DFT results

| crystal | symmetry | functional | mean atomic volume [Å³ per atom] | measured |
|---|---|---|---|---|
| α-mercurous molybdate | - | hybrid DFT (HSE06) | 16.9 | - |
| tetragonal silica | #137 | DFT (r2SCAN) | 10.8 | SiO2 (P3221): volume 12.55 Å³/atom (diffraction) |
| orthorhombic AlMgSbTe | #31 | r²SCAN+rVV10 | 31.2 | - |
| ZnGa2SiAs4 | I-42m | DFT (r2SCAN) | 22.1 | - |
| tetragonal As3CuSi3Zr3 | #129 | DFT (r2SCAN) | 17.4 | - |
| orthorhombic calcium nitride | #61 | DFT (r2SCAN) | 17.7 | - |
| monoclinic Nb6C5H | #12 | DFT (r2SCAN) | 11.2 | - |
| monoclinic ordered Sc2Se2.5S0.5 | #12 | hybrid DFT (HSE06) | 23.8 | - |
| tetragonal Hg2SnS4 (mercury tin sulfide) | #121 | r²SCAN+rVV10 | 25.9 | - |
| monoclinic AlBS3 | #12 | DFT (r2SCAN) | 22.6 | - |
| Tl2Mo4O13 | P31c | r²SCAN+U | 17.5 | - |
| orthorhombic ordered Hf0.5Ti1.5Sn3O10 | #65 | DFT (r2SCAN) | 11.7 | - |
| MgGa2GeP4 | I-42m | hybrid DFT (HSE06) | 21.2 | - |
| WC-type NbN | P-6m2 | DFT (r2SCAN) | 10.9 | volume 10.44 Å³/atom (diffraction) |
| triclinic Sr2RuC18H18Br2Cl4 | #2 | r²SCAN+rVV10 | 11.7 | - |
| ThRu2P2 | P3221 | DFT (r2SCAN) | 17.8 | - |